Calculations on PtPd2Ni3Si3 (Amm2) (under biaxial strain of -1.6% in the (010) plane) with PBE yield a cell length a of 3.452 Å, a unit-cell parameter b of 10.84 Å, a cell length c of 6.089 Å, a ρ_calc of 9.735 g/cm^3, a mean nearest-neighbour distance of 2.361 Å and a shortest Si nearest-neighbour distance of 2.313 Å.
With PBE, we obtain for Ho6Ni6P17 (I-43m) a volume of 17 Å³/atom.
Calculations on ordered Hf0.5Zr0.5O2 (Pc) (pressure: 2.5 GPa) with PBEsol (remark: doubtful) yield a shortest Hf nearest-neighbour distance of 2.048 Å and a longest Hf bond length in the first coordination shell of 2.207 Å.
With MACE-MPA-0 (machine-learned potential), we obtain for Fe2CuAl (Pmmm) a G_VRH of 57.56 GPa, an isotropic Young's modulus in the Voigt–Reuss–Hill (VRH) scheme of 152.2 GPa, a Hill-averaged Poisson ratio of 0.322, a polycrystalline longitudinal sound velocity of 5.640 km s⁻¹, a vt (polycrystal) of 2.889 km s⁻¹ and an elastic-constant Debye temperature TD of 418.8 K.
With GW (G₀W₀@LDA), we obtain for LiAsI4 (C2/m) a calculated energy gap of 2.5 eV.
Calculations on ErNiAs (P6_3/mmc) with PBE yield a volume of 18 Å³/atom.
Calculations on scotlandite (lead sulphite) (under biaxial strain of +0.75% in the (010) plane) with PBEsol yield a hole effective mass mh* harmonically averaged over directions of 2.835 m0, an E_strained − E_unstrained of 0.358 meV/atom and a mean in-plane normal stress in the tension-positive convention of 0.832 GPa.
With LDA, we obtain for layered hexagonal scandium(III) nitride a volume of 13 Å³/atom. In experiments on ScN (Fm-3m), the volume is 10.94 Å³/atom (diffraction).
Calculations on chalcopyrite CuInSe2 (I-42d) (-3% uniaxial strain along [001], other dimensions held) with r2SCAN yield an E_strained − E_unstrained of 5.677 meV/atom and a uniaxial stress (tension positive) of -2.514 GPa.
With EAM (force field), we obtain for CuCo3 (R-3m) (remark: without LO-TO splitting) a highest-frequency Γ mode without LO–TO splitting of 309 cm⁻¹.
Calculations on TaVNbCN2 (Amm2) (under biaxial strain of +1.5% in the (010) plane) with r2SCAN yield a longest Ta bond length in the first coordination shell of 2.192 Å and a strain along the (010) plane normal of -0.959 %.
With PBEsol, we obtain for Pb2SbVO6 (Amm2) (uniaxially strained by +2% along [010]) a cell length a of 8.013 Å, a unit-cell parameter b of 5.739 Å, a cell length c of 5.666 Å, a ρ_calc of 8.707 g/cm^3, a mean nearest-neighbour distance of 2.058 Å and a shortest O nearest-neighbour distance of 1.923 Å.
With GFN1-xTB (tight binding), we obtain for CuPt7 (Fm-3m) (+0.5% uniaxial strain along [110]) a volume of 17 Å³/atom. When unstrained CuPt7 (Fm-3m) is measured, the volume is 14.77 Å³/atom (diffraction).
With LDA, we obtain for NdZnSbO (P4/nmm) (under biaxial strain of -1.5% in the (001) plane) a volume of 19 Å³/atom.
Calculations on ordered Mg0.25Zn0.75O (P3m1) with PBE (remark: without LO-TO splitting) yield a highest-frequency Γ mode without LO–TO splitting of 571 cm⁻¹.
Calculations on SnGe3Si8 (P3m1) (uniaxially strained by +1% along [0001]) with SevenNet-l3i5 (machine-learned potential) yield an E_strained − E_unstrained of 0.792 meV/atom and a uniaxial stress (tension positive) of 1.131 GPa.